Computed values

At the GGA-PBEsol level, open-framework Si (Si24) (Cmcm) (+1.6% uniaxial strain along [010]) shows a lowest Γ-point phonon frequency excluding acoustic modes (imaginary reported as negative) of 55.60 cm^-1.

At the r²SCAN level, In2Ga2S3Se (Cm) (+3% biaxial strain in the (100) plane, other dimensions held) shows a calculated minimum direct energy gap of 0.893 eV.

According to GGA-PBEsol, Zr<sub>3</sub>C<sub>2</sub> (R-3c, #167) has a lowest Γ-point phonon frequency excluding acoustic modes (imaginary reported as negative) of 140.5 cm^-1, a basal-plane resistivity due to electron-phonon scattering at 300 K of 43.29 μΩ·cm, a 300 K lattice-scattering resistivity along c of 63.33 μΩ·cm, a λ<sub>e</sub>-ph of 0.380 and a conduction-electron mean free path at 300 K of 4.205 nm.

According to PET-MAD-S 1.6 (machine-learned potential), Cd<sub>6</sub>S<sub>2</sub>TeSe<sub>3</sub> (Cm, #8) has a bulk modulus B<sub>0</sub> of 49 GPa.

According to DFT-LDA, Rb<sub>2</sub>PoI<sub>6</sub> (I4/m, #87) has a formation energy of -1.20 eV/atom.

According to r²SCAN, Na<sub>2</sub>ZnSnTe<sub>4</sub> (I-4, #82) has a lowest Γ-point phonon frequency excluding acoustic modes (imaginary reported as negative) of 34.06 cm^-1.

At the PET-MAD-S 1.6 (machine-learned potential) level, AlB3N2As2 (Cmm2) shows an isotropic shear modulus μ (Hill approximation) of 91.88 GPa, a polycrystalline Young's modulus (Hill) of 230.9 GPa, a maximum phonon frequency at Γ (simulation cell) of 787.8 cm^-1, a Poisson's ratio (Voigt–Reuss–Hill average) of 0.257, a longitudinal acoustic velocity (polycrystalline average) of 7.737 km s⁻¹ and a speed of sound (shear waves, polycrystal) of 4.426 km s⁻¹.

According to GGA-PBEsol, TiPdSn (F-43m) (on the lattice of HfPdSn) (remark: without LO-TO splitting) has an ω<sub>max</sub>(Γ) of 186 cm^-1.

According to GGA-PBEsol, Zn2Si2AsP3 (C2) (remark: doubtful) has an ε<sub>∞</sub> (isotropic average) of 11.32 and a polarization-averaged long-wavelength refractive index of 3.364.

At the PET-OMat-S (machine-learned potential) level, Co<sub>2</sub>MnSn (Fm-3m, #225) shows a mean atomic volume of 13.4 Å3/atom. When it is measured, the volume is 13.57 Å³/atom (diffraction).

According to mBJ, Ba<sub>2</sub>LaTaO<sub>6</sub> (C2/m, #12) has a calculated band gap of 4.87 eV.

At the N12 level, MgGaAlSeS<sub>2</sub>Te (P1, #1) (remark: doubtful) shows a hole effective mass m<sub>h</sub>* harmonically averaged over directions of 1.023 m₀.

According to vdW-DF2, lithium metathioborate (LiBS<sub>2</sub>) (I-42d, #122) has a C<sub>13</sub> of 55.32 GPa, a C<sub>33</sub> of 90.26 GPa, a C<sub>44</sub> of 59.37 GPa, a Poisson's ratio (Voigt–Reuss–Hill average) of 0.251, a longitudinal acoustic velocity (polycrystalline average) of 7.465 km s⁻¹ and a speed of sound (shear waves, polycrystal) of 4.303 km s⁻¹.

At the r²SCAN level, BaMgCu<sub>2</sub>P<sub>2</sub> (P-3m1, #164) shows a lowest Γ-point phonon frequency excluding acoustic modes (imaginary reported as negative) of 82.33 cm^-1.

According to LDA+SOC, Zr2NbRh (P4/mmm) has a mean density of states in a window of roughly ±0.2 eV centred on E<sub>F</sub> of 1.028 states/eV per atom and a Fermi velocity averaged over the Fermi surface of 3.521 10⁵ m/s.

At the GFN1-xTB (tight binding) level, B5As2P3 (R3m) shows a mean atomic volume of 12.4 Å3/atom.

According to GW (G0W0@r²SCAN), In<sub>2</sub>Al<sub>3</sub>GaAs<sub>4</sub>P<sub>2</sub> (Cm, #8) (at a pressure of 4 GPa) has a calculated band gap of 1.41 eV.

At the GGA-PBEsol level, Sr2SnO4 (Cmce) shows a lowest Γ-point phonon frequency excluding acoustic modes (imaginary reported as negative) of -29.27 cm^-1.

According to GGA-PBEsol, MgZn<sub>4</sub>Te<sub>2</sub>Se<sub>3</sub> (Cm, #8) has a calculated minimum direct energy gap of 1.177 eV.

At the DFT-LDA level, Ag2CuAsS4 (I-42m) shows a formation energy of -0.15 eV/atom.

At the AM05 level, Cu2Al (P4/nmm) shows a mean atomic volume of 13.2 Å3/atom.

According to HSE06+BSE, barium metatantalate (BaTa<sub>2</sub>O<sub>6</sub>) (P-31m, #162) (+0.8% (0001) biaxial strain) has a binding energy of the first direct exciton of 1.093 eV, an optical gap (lowest bright exciton) of 4.861 eV and a real part of the complex refractive index at 589 nm with excitonic effects of 2.091.

At the PET-OMAD-S (machine-learned potential) level, TaVC<sub>2</sub> (Pmmn, #59) shows a lowest Γ-point phonon frequency excluding acoustic modes (imaginary reported as negative) of 103.8 cm^-1.

At the r²SCAN level, Sr<sub>4</sub>GeS<sub>5</sub> (I4, #79) (at a pressure of 1 GPa) shows a lowest Γ-point phonon frequency excluding acoustic modes (imaginary reported as negative) of -36.35 cm^-1.

At the PET-OMat-S (machine-learned potential) level, SrScZn<sub>4</sub> (Pmmm, #47) shows a lowest Γ-point phonon frequency excluding acoustic modes (imaginary reported as negative) of 76.68 cm^-1.

According to rVV10, Ge<sub>2</sub>Te<sub>3</sub> (P-31m, #162) has a formation energy of -0.03 eV/atom.

At the PET-OMat-S (machine-learned potential) level, MgScIrPb (F-43m, #216) shows a C<sub>11</sub> of 96.19 GPa, a C<sub>12</sub> of 100.8 GPa and a C<sub>44</sub> of 46.51 GPa.

At the HSE level, CsRb<sub>2</sub>BiF<sub>6</sub> (R3, #146) (+0.5% (0001) biaxial strain) shows a mean atomic volume of 24.3 Å3/atom.

At the PET-OMat-S (machine-learned potential) level, NbCuSe<sub>2</sub> (P6<sub>3</sub>mc, #186) shows a mean atomic volume of 19.2 Å3/atom.

According to r²SCAN, DyZr<sub>2</sub>N<sub>3</sub> (P-3m1, #164) has a mean atomic volume of 12.8 Å3/atom.

According to PET-OMat-S (machine-learned potential), K<sub>2</sub>LiI<sub>2</sub>Br (Immm, #71) has a formation energy of -1.55 eV/atom.

At the GGA-PBEsol level, VRu<sub>2</sub>Zn (P4/mmm, #123) shows a bulk modulus B<sub>0</sub> of 243 GPa.